When jadarite NaLiHSiB3O8 is calculated with PBE+D3, the c33 is 131 GPa, the c44 is 33.3 GPa and the c66 is 29.5 GPa.
We ran optB88-vdW on AlB2-type zirconium diboride [P6/mmm] and found that its c33 is 422 GPa, its c44 is 243 GPa and its c66 is 243 GPa. In the lab, it shows a C33 of 436.1 GPa (single crystal, 300 K), a C44 of 247.5 GPa (single crystal, 300 K) and a C66 of 255.4 GPa (single crystal, 300 K, rectangular parallelepiped resonance).
When hcp Tc [P63/mmc] is calculated with DFT-LDA, the c33 is 621 GPa, the c44 is 146 GPa and the c66 is 148 GPa.
When rocksalt cesium fluoride is calculated with r²SCANh, the c33 is 51.7 GPa, the c44 is 7.3 GPa and the c66 is 7.3 GPa. Measurements on it find a C44 of 7.58 GPa (rocksalt).
When brucite (magnesium hydroxide) is calculated with r²SCANh, the c33 is 63.7 GPa, the c44 is 27.9 GPa and the c66 is 62.5 GPa. In the lab, it shows a C33 of 46.3 GPa (brucite, trigonal, single crystal, 300 K, Brillouin scattering) and a C44 of 21.7 GPa (brucite, trigonal, single crystal, 300 K, Brillouin scattering).
When rocksalt strontium selenide [Fm-3m] is calculated with vdW-DF3-opt2, the c33 is 109 GPa, the c44 is 21.4 GPa and the c66 is 21.4 GPa.
We ran r²SCAN+rVV10 on pyrope (Mg3Al2Si3O12) and found that its c33 is 308 GPa, its c44 is 95.6 GPa and its c66 is 95.6 GPa. In the lab, it shows a C44 of 91.6 GPa (garnet, Brillouin scattering).
We ran DFT-LDA on defect stannite HgIn2Te4 and found that its c33 is 44.4 GPa, its c44 is 20.6 GPa and its c66 is 27.0 GPa. Measurements on it find a C33 of 44.7 GPa (defect stannite, single crystal, 77 K or room temperature, ultrasonic pulse superposition), a C44 of 21.4 GPa (defect stannite, single crystal, 77 K, ultrasonic) and a C66 of 24.1 GPa (defect stannite, single crystal, 77 K or room temperature, ultrasonic pulse superposition).